DFT results

formula & symmetry & case & method & remark & result & experiment \\
\hline
tetragonal U$_3$Si & - & - & r²SCAN & - & density of states at the Fermi level 1.56 per eV per atom & - \\
Sr2InRh3O8 & R3m & - & r²SCAN & - & band gap pressure coefficient 7.7 meV/GPa; calculated volumetric deformation potential of the energy gap -0.98 eV; calculated direct-gap volume deformation potential a$_V$ -0.98 eV; bulk modulus B 126 GPa & - \\
Mn$_2$CaSi$_4$O$_{12}$ & P1 & - & r2SCAN+U & - & E$_f$ -2.85 eV/atom & - \\
CoLa$_2$Sr & R-3m & - & r²SCAN & - & ε$_2$^inter(3 eV) 10; ε$_2$^inter(5 eV) 2.7 & - \\
PdBaN & P4$_2$/mmc & - & r²SCAN & - & E$_f$ -0.54 eV/atom & - \\
Ir$_3$Ru$_4$Fe & Pmn2$_1$ & 99Ru Mössbauer effect & r²SCAN & - & average isomer shift relative to Ru metal -0.07 mm/s & - \\
Ca2ZnBi2 & Cmc21 & - & r2SCAN+rVV10 & - & Pugh's ductility index (B/G) 1.66; longitudinal wave speed c$_L$ 3.20 km s⁻¹; transverse sound velocity 1.85 km s⁻¹; mean sound velocity v$_m$ 2.06 km s⁻¹; T$_{Debye}$ 199 K; lower limit of lattice thermal conductivity 0.41 W/(m·K) & - \\
Nb$_2$Ba$_3$O$_7$ & Cmmm & - & r2SCAN+rVV10 & - & average Bader volume of Ba 22.7 Å^3; average Bader volume of Nb 9.8 Å^3; average Bader volume of O 13.3 Å^3 & - \\
PdAsSe & P213 & - & r²SCAN & - & ε$_2$^inter(3 eV) 20; ε$_2$^inter(5 eV) 6.2 & - \\
PtNb$_{14}$Ta & Cmmm & - & r²SCAN & - & elastic stiffness constant C$_{11}$ 271 GPa; elastic stiffness constant C$_{12}$ 135 GPa; elastic stiffness constant C$_{13}$ 148 GPa; elastic stiffness constant C$_{22}$ 244 GPa; elastic stiffness constant C$_{23}$ 173 GPa; elastic stiffness constant C$_{33}$ 241 GPa & - \\
Nb$_3$TiBa$_4$O$_{12}$ & Im-3m & - & HSE & - & calculated energy band gap 0.00 eV & - \\
HfHTeBr & R3m & - & r2SCAN+rVV10 & - & average Bader volume of Hf 12.9 Å^3; average Bader volume of H 6.0 Å^3; average Bader volume of Te 34.5 Å^3; average Bader volume of Br 29.8 Å^3 & - \\
HgBiSb & P21/m & - & r2SCAN+rVV10 & - & mean atomic volume 33.8 Å^3/atom & - \\
UCaGe$_2$O$_7$ & C2 & - & r2SCAN+U & - & E$_f$ -2.69 eV/atom & - \\
CoO$_2$ & C2/m & - & r2SCAN+U+rVV10 shifted to the HSE06 gap & - & calculated absorption onset relative to the band gap 0.66 eV; lowest photon energy with direct absorption coefficient α$_{dir}$ ≥ 10 μm⁻¹ 2.89 eV; direct-transition absorption coefficient α(589 nm) 0.00 per μm; ideal solar cell efficiency η (thickness L = 0.5 μm, direct absorption) 4.9 % & - \\
Ga$_2$Pd$_4$FeMg & P4/mmm & - & r²SCAN & metallic, and in good metals electrons carry most of the heat & Pugh's ductility index (B/G) 5.25; longitudinal wave speed c$_L$ 4.51 km s⁻¹; transverse sound velocity 1.76 km s⁻¹; mean sound velocity v$_m$ 1.99 km s⁻¹; T$_{Debye}$ 243 K; lower limit of lattice thermal conductivity 0.75 W/(m·K) & - \\
PaSr$_2$Rb$_3$S$_6$ & C2/m & - & r2SCAN+rVV10 & - & hull distance 0.0 meV atom⁻¹; cohesive energy per atom 4.65 eV/atom; density ρ 4.00 g cm⁻³; formation energy E$_f$ calculated with spin–orbit coupling (SOC) -2.014 eV/atom & - \\
AuSrAs$_2$ & Cmcm & - & r²SCAN & - & E$_f$ -0.68 eV/atom & - \\
InAgMg & I4mm & - & r²SCAN & - & electric field gradient V$_{zz}$ at Mg -0.78 ×10²¹ V/m²; quadrupole asymmetry parameter for magnesium 0.00; size of the Mg NMR quadrupolar coupling C$_Q$ 3.74 MHz; highest ν$_{NQR}$(Mg) 1.12 MHz; electric field gradient V$_{zz}$ at Ag -4.71 ×10²¹ V/m²; quadrupole asymmetry parameter for silver 0.00 & - \\
NiPt$_2$Ge & Fmmm & - & r²SCAN & - & real part of the dielectric function at 633 nm 0.22; imaginary permittivity ε″ at 633 nm 31 & - \\
SnYbLa & I4/mmm & - & r²SCAN & - & ε$_2$^inter(0.5 eV) 36; ε$_2$^inter(0.75 eV) 23; ε$_2$^inter(1 eV) 20; ε$_2$^inter(1.25 eV) 18; ε$_2$^inter(1.5 eV) 22; ε$_2$^inter(2 eV) 17 & - \\
Y5Ag2Bi & I4/mcm & - & r²SCAN & - & ρ × λ (worst axis) 33.2 ×10⁻¹⁶ Ω m² & - \\
ZrGeTeSe$_3$ & Cmc2$_1$ & - & r2SCAN+rVV10 & - & ⟨q$_{Bader}$⟩(Zr) 1.83 e; ⟨q$_{Bader}$⟩(Ge) 0.45 e; ⟨q$_{Bader}$⟩(Te) -0.65 e; ⟨q$_{Bader}$⟩(Se) -0.54 e & - \\
BaMg(CO3)2 & R-3 & - & r²SCAN & - & E$_f$ -2.33 eV/atom & BaMg(CO3)2 (R-3c): formation enthalpy -2351 kJ/mol (298.15 K, temperature dependence of the solubility product) \\